First-principles data

Within r2SCAN+rVV10, Bi3Rh4Mn4Sb (P-43m, no. 215) is found to have a formation enthalpy of -0.27 eV per atom. InGa4BSb6 (P3m1) was studied in PET-MAD-S 1.6+D3(BJ) (machine-learned potential) (remark: without LO-TO splitting), where its highest-frequency Γ mode without LO–TO splitting equals 544 cm^-1. AlCu2Ru (Pmmm, no. 47) was studied in LDA (VWN), where its D(E) averaged from about 0.2 eV below to about 0.2 eV above E_F equals 0.350 states/eV per atom and its average Fermi velocity equals 5.044 10⁵ m/s. Within MACE-MPA-0 (machine-learned potential), PbPt10Ge (P-1, no. 2) is found to have a bulk modulus B_0 of 187 GPa. Al4PAs3 (Pmm2) (-4.5% uniaxial strain along [001]) was studied in DFT-PBEsol, where its energy relative to the unstrained structure equals 9.789 meV/atom and its applied uniaxial stress (σ > 0 for tension) equals -2.912 GPa. Experiment gives Mg2SiO4 (Fd-3m) a highest zone-centre phonon of 834 cm⁻¹ (Raman). modified spinel Mg2SiO4 was studied in DFT-HSE06 (remark: without LO-TO splitting), where its highest-frequency Γ mode without LO–TO splitting equals 951 cm^-1. K2Sb2SSe3 (P1, no. 1) was studied in DFT-PBEsol, where its formation enthalpy equals -0.69 eV per atom. Within rev-vdW-DF2, B3N2P (C222, no. 21) is found to have a volume per atom of 7.8 Å³ per atom. Within DFT-r2SCAN, ZnNiCoSc3 (I4/mmm, no. 139) is found to have a bulk modulus B_0 of 105 GPa. AlIn4P4Sb (Imm2, no. 44) (+1.5% uniaxial deformation along [010]) was studied in DFT-r2SCAN (remark: without LO-TO splitting), where its highest-frequency Γ mode without LO–TO splitting equals 388 cm^-1. Within DFT-r2SCAN, AlBaSb2O8 (P-3m1, no. 164) is found to have a D(E) averaged from about 0.4 eV below to about 0.4 eV above E_F of 0.775 states/eV per atom. Experimentally, YLaO3 (Pnma) has a = 6.086, b = 8.511, c = 5.89 Å (powder, diffraction, on the paper's own axes). orthorhombic perovskite YLaO3 ((001) biaxial strain, ε = -2.4%) was studied in DFT-r2SCAN, where its a equals 5.943 Å, its length of lattice vector b equals 8.322 Å, its lattice parameter c equals 6.007 Å, its ρ_calc equals 6.167 g/cm^3, its average nearest-neighbor distance equals 2.260 Å and its smallest first-neighbour distance of yttrium equals 2.235 Å. HfSe (P-6m2, no. 187) was studied in HSE12, where its calculated E_g equals 0.00 eV. Within DFT-r2SCAN, ReMnSrBa2O8 (R3m, no. 160) is found to have a net spin moment of 0.31 μB per atom. BiBaSbO6 (P312, no. 149) was studied in rSCAN (remark: doubtful: it includes the strain energy of another functional's geometry), where its BaSb2O6–BaBi2O6 mixing energy (P-31m endmembers as reference) equals 3.968 meV/atom. Within DFT-PBEsol, Zn4Cd4S5Se3 (P3m1, no. 156) is found to have a calculated E_g of 0.55 eV. InKRb2IBr3 (Pm, no. 6) was studied in DFT-PBEsol, where its formation enthalpy equals -1.50 eV per atom. Within r2SCAN+D3(BJ), PtSnS4 (P-3m1, no. 164) is found to have a directional harmonic mean hole mass ⟨1/m_h*⟩⁻¹ of 1.168 m_0. Within DFT-PBEsol, Os3Nb (Pm-3m, no. 221) (remark: without LO-TO splitting) is found to have a highest-frequency Γ mode without LO–TO splitting of 200 cm^-1. ZnCu2GeSe2STe (P1, no. 1) was studied in PET-MAD-S 1.6 (machine-learned potential), where its bulk modulus B_0 equals 63 GPa. BiCd2SbO6 (R-3, no. 148) was studied in SevenNet-0 (machine-learned potential), where its shear modulus (VRH average) equals 47.58 GPa, its Young's modulus E in the Hill approximation equals 125.2 GPa, its C11 equals 216.1 GPa, its C12 equals 108.6 GPa, its C13 equals 77.89 GPa and its C33 equals 120.6 GPa. Within SevenNet-0 (machine-learned potential), Mn3Si (P63/mmc, no. 194) (remark: not the ground state) is found to have a lowest zone-center optical phonon frequency (negative if imaginary) of -26.29 cm^-1. Within DFT-HSE06, Al2PdNiTa2 (C2/m, no. 12) is found to have a lowest zone-center optical phonon frequency (negative if imaginary) of 83.36 cm^-1. Within r2SCAN+D3(BJ), ScLuTe2BrCl (Pmm2, no. 25) (+3% (001) biaxial strain, out-of-plane dimension fixed) is found to have a lowest zone-center optical phonon frequency (negative if imaginary) of 52.38 cm^-1.